Simulation summary

## Mg7Fe4O8(OH)10 (P-3m1)
r2SCAN+rVV10 results
crystal density: 3.26 g/cm3
formation energy with respect to competing phases: 40 meV per atom
E_coh: 4.69 eV per atom

## MnZnGe (P4/nmm)
r²SCAN results
ΔH_f: -0.1 eV per atom

## DyNiO3 (Pnma)
PBE results
ΔH_f: -2.2 eV per atom

## Mn2Ag (I4/mmm)
r²SCAN results
crystal density: 7.68 g/cm3
formation energy with respect to competing phases: -30 meV per atom
E_coh: 3.14 eV per atom
DOS at the Fermi level: 0.24 per eV per atom

## CsCu2VS4 (Pma2)
r2SCAN+rVV10 results
crystal density: 3.51 g/cm3
formation energy with respect to competing phases: 32 meV per atom
E_coh: 4.26 eV per atom

## double perovskite Ca2LuTaO6
r2SCANh results
ΔH_f: -3.5 eV per atom

## orthorhombic barium fluoride
r²SCAN results
volume per atom: 18 A^3/atom
lab value: BaF2 (Fm-3m): volume 19.86 Å³/atom (diffraction)

## Lu2CuNbO6 (Pnnm)
r²SCAN results
net magnetization: 0.0 μB per atom